At the DFT-r2SCAN level, Ti$_{6}$ZnAs$_{2}$ (space group #189) shows a volume of 16 Å³/atom.

At the r2SCAN+rVV10 level, Cs$_{6}$Br$_{5}$Cl (space group #12) shows a volume of 46 Å³/atom.

According to DFT-r2SCAN, VMoPd$_{3}$ (space group #12) has a volume of 15 Å³/atom.

According to DFT-r2SCAN, Zr2TiSn (space group P4/mmm) has a volume of 21 Å³/atom.

At the DFT-r2SCAN level, CaFe$_{3}$Si$_{2}$ (space group #194) shows a volume of 16 Å³/atom.

At the r2SCAN+U level, ZnCo$_{3}$(P$_{2}$O$_{7}$)$_{2}$ (space group #14) shows a volume of 11 Å³/atom.

According to r2SCAN+rVV10, KAs$_{4}$O$_{6}$At (space group #191) has a volume of 18 Å³/atom.

At the DFT-r2SCAN level, Mn$_{14}$FeGa (space group #65) shows a volume of 14 Å³/atom.

According to DFT-r2SCAN, SrMgPt$_{2}$Zn (space group #119) has a volume of 20 Å³/atom.

At the r2SCAN+U level, RbPuVF$_{6}$ (space group #74) shows a volume of 17 Å³/atom.

At the DFT-r2SCAN level, Ce$_{5}$ThP$_{6}$ (space group #12) shows a volume of 26 Å³/atom.

Measurements on CsOsO3N (Pnma) find a volume of 20.53 Å³/atom (diffraction). At the DFT-r2SCAN level, CsOsO$_{3}$N (space group #62) shows a volume of 21 Å³/atom.

At the DFT-r2SCAN level, BiSc$_{6}$Se$_{5}$ (space group #12) shows a volume of 21 Å³/atom.

According to DFT-r2SCAN, CuPdF5 (space group Immm) has a volume of 13 Å³/atom.

According to DFT-r2SCAN, Cs$_{2}$Sc$_{2}$Sb$_{2}$O$_{7}$ (space group #164) has a volume of 23 Å³/atom.

According to DFT-r2SCAN, Ti$_{2}$BiN (space group #194) has a volume of 15 Å³/atom.

At the DFT-r2SCAN level, Sr2PdPtO6 (space group R-3) shows a volume of 12 Å³/atom.

At the DFT-r2SCAN level, BaPdO$_{3}$ (space group #166) shows a volume of 14 Å³/atom.

At the DFT-r2SCAN level, Y$_{2}$Al$_{3}$ (space group #43) shows a volume of 23 Å³/atom.

According to DFT-r2SCAN, Ta2VRh9 (space group P4/mmm) has a volume of 14 Å³/atom.

According to DFT-r2SCAN, Ca$_{2}$PdZn$_{16}$ (space group #160) has a volume of 16 Å³/atom.

At the r2SCAN+rVV10 level, Na$_{3}$LaSc$_{2}$Te$_{6}$ (space group #12) shows a volume of 30 Å³/atom.

According to DFT-r2SCAN, LaEuPd$_{4}$Si$_{4}$ (space group #123) has a volume of 18 Å³/atom.

At the DFT-r2SCAN level, Pd$_{12}$Al$_{3}$Sb (space group #123) shows a volume of 15 Å³/atom.

According to r2SCAN+rVV10, C12H16Cl2CuN4O4 (space group P21/c) has a volume of 10 Å³/atom.

At the DFT-r2SCAN level, La$_{3}$Rh$_{2}$Zn$_{4}$ (space group #12) shows a volume of 22 Å³/atom.

At the DFT-r2SCAN level, ScIrCuSi$_{2}$ (space group #119) shows a volume of 15 Å³/atom.

According to r2SCAN+rVV10, RbCuSbCl$_{6}$ (space group #1) has a volume of 26 Å³/atom.

At the DFT-r2SCAN level, Sc$_{6}$InBi (space group #123) shows a volume of 24 Å³/atom.

At the DFT-r2SCAN level, Mg6PdSn2 (space group P-62m) shows a volume of 21 Å³/atom.

At the DFT-r2SCAN level, ScRu$_{2}$IrC (space group #123) shows a volume of 13 Å³/atom.

At the DFT-r2SCAN level, K2EuP4O12 (space group I-4) shows a volume of 15 Å³/atom.